Calculations on BiGaN$_{2}$ in R$\bar{3}$m with PET-MAD-S 1.6 (machine-learned potential) yield a lowest optical-branch frequency at the BZ center (negative for an imaginary mode) of -150.5 1/cm.
Calculations on Ca$_{2}$O$_{4}$Sn in Pbam (-0.5% uniaxial strain parallel to [001]) with rigid-ion Morse (force field) yield a lowest optical-branch frequency at the BZ center (negative for an imaginary mode) of 93.68 1/cm.
Calculations on N$_{2}$Rb in I4/mmm (+0.75% isotropic strain within the (100) plane) with PET-OMat-S (machine-learned potential) yield a lowest optical-branch frequency at the BZ center (negative for an imaginary mode) of 139.8 1/cm.
With MACE-MPA-0 (machine-learned potential), we obtain for Gd2GaAlO6 in R-3 a lowest optical-branch frequency at the BZ center (negative for an imaginary mode) of 17.84 1/cm.
Calculations on HfO$_{8}$Si$_{2}$Zr in Pmmm (in the HfZrGe$_{2}$O$_{8}$ lattice) with PET-OMat-S (machine-learned potential) yield a lowest optical-branch frequency at the BZ center (negative for an imaginary mode) of -310.1 1/cm.
With rigid-ion Morse (force field), we obtain for Ba$_{2}$O$_{6}$TiZr in P4mm (-1% uniaxial strain parallel to [100]) a lowest optical-branch frequency at the BZ center (negative for an imaginary mode) of 105.9 1/cm.
With PBEsol, we obtain for Pb2ZrTiO6 in P4mm a lowest optical-branch frequency at the BZ center (negative for an imaginary mode) of -32.56 1/cm, a mean clamped-ion dielectric constant of 6.732, a long-wavelength refractive index n$_{∞}$ averaged over polarisation directions of 2.595 and a birefringence (n$_{e}$ − n$_{o}$) of -0.081. In the lab, PbZr0.5Ti0.5O3 (alloy, P4mm) shows a refractive index of 2.54 (film, ellipsometry at 633 nm). In the lab, PbZr0.5Ti0.5O3 (perovskite, P4mm) shows an electronic permittivity of 5.64 (film, spectroscopic ellipsometry).
With PBEsol, we obtain for Mg5Zn2O7 in C2/m (+4.5% uniaxial strain along [010]) a lowest optical-branch frequency at the BZ center (negative for an imaginary mode) of 131.0 1/cm, a mean clamped-ion dielectric constant of 3.799 and a long-wavelength refractive index n$_{∞}$ averaged over polarisation directions of 1.949.
Calculations on MgGa2GeN4 in Pmm2 (-2% biaxial strain in the (001) plane) with PET-MAD-S 1.6 (machine-learned potential) yield a lowest optical-branch frequency at the BZ center (negative for an imaginary mode) of 136.6 1/cm.
With PET-MAD-S 1.6 (machine-learned potential), we obtain for α-GeTe (-1.6% isotropic strain within the (0001) plane) a lowest optical-branch frequency at the BZ center (negative for an imaginary mode) of 123.3 1/cm.
With SevenNet-0 (machine-learned potential), we obtain for SSe$_{2}$Zn$_{3}$ in I$\bar{4}$m2 a lowest optical-branch frequency at the BZ center (negative for an imaginary mode) of 70.76 1/cm.
Calculations on CdSe$_{2}$Zn in P3m1 (+0.5% isotropic strain within the (0001) plane) with PET-MAD-S 1.6 (machine-learned potential) yield a lowest optical-branch frequency at the BZ center (negative for an imaginary mode) of 44.58 1/cm.
With SevenNet-0 (machine-learned potential), we obtain for Ba3ZrOsO7 in I4mm a lowest optical-branch frequency at the BZ center (negative for an imaginary mode) of 55.64 1/cm.
Calculations on B2 AuZn in Pm-3m (-3.6% biaxial strain in the (001) plane) with LDA yield a lowest optical-branch frequency at the BZ center (negative for an imaginary mode) of 138.5 1/cm.
With PET-OMAD-S (machine-learned potential), we obtain for NbO$_{5}$Ta in Pm a lowest optical-branch frequency at the BZ center (negative for an imaginary mode) of -151.7 1/cm.
Calculations on GeSi2 in C2/m (+3% biaxial strain in the (001) plane, other dimensions held) with Tersoff (force field) yield a lowest optical-branch frequency at the BZ center (negative for an imaginary mode) of 150.8 1/cm.